r²SCAN gives SnHg₂Li₈ [R3̄m, No. 166] an intrinsic resistivity at 300 K of 30.3 uOhm cm.

Boltzmann equation in PET-MAD, on a structure that the potential relaxed and DFT didn't gives Sc₂CdO₄ [Fd3̄m, No. 227] (temperature: 300) a Tr(κL)/3 at room temperature (BTE, ML interatomic potential) of 14.28 W/(m·K), a lattice thermal conductivity along the most conductive direction at room temperature from the Boltzmann transport equation with a machine-learned potential of 14.28 W/(m·K), a lowest principal lattice thermal conductivity (LTC) at room temperature from a phonon BTE calculation with a machine learning potential (MLP) of 14.28 W/(m·K), a MLIP-based Boltzmann-transport lattice thermal conductivity anisotropy (highest/lowest direction) at room temperature of 1.00, an average lattice thermal conductivity without isotope scattering at room temperature from the Boltzmann transport equation with a machine-learned interatomic potential of 14.46 W/(m·K) and a mean relative phonon linewidth at room temperature (BTE, machine-learning potential) of 1.44 %.

r²SCAN gives Cd3SiP2S2 [P-4m2] a ΔHf of -0.47 eV/atom.

AMSET (on r2SCAN's bands) predicts that TiSi₃₉C₄₀ [Cm, No. 8] (wavelength: 355, thickness: 2000, diameter: 80, bias: 5, gap: HSE06, bands: semilocal) has a μe in the photodiode of 2205.5 cm2/V·s and a mobility μp of holes in the photodiode material of 233.2 cm2/V·s.

r²SCAN predicts that Fe3Rh2 [R-3m] has a ΔHf of -0.16 eV/atom.

r²SCAN predicts that ThBi₂O₄F₂ [C2/c, No. 15] has a K0 of 26 GPa.

r²SCAN predicts that Mg₇Sc₃N₂ [P3̄m1, No. 164] has a ρ of 2.41 g/cm^3, a cohesive energy of 3.53 eV/atom and a density of states at the Fermi level of 0.415 per eV per atom.

r²SCAN predicts that Li2HfPd2Ag [P4/mmm] has a shear modulus of 34.5 GPa and an elastic modulus of 91.9 GPa.

HSEsol gives Sr₂CsI₅ [Cmcm, No. 63] a net spin moment of 0.00 μ_B/atom.

r²SCAN gives TiZr₂O₆(211) surface [P2₁/c, No. 14] a surface energy γ of 1.15 J/m².

r²SCAN gives Mg₃B₄O [P3̄m1, No. 164] a ΔHf of -0.88 eV/atom.

In experiments on MgH2 (P42/mnm), the volume is 10.27 Å³/atom (diffraction). r²SCAN predicts that magnesium hydride [Cmce, No. 64] has a mean atomic volume of 12.0 Å3/atom.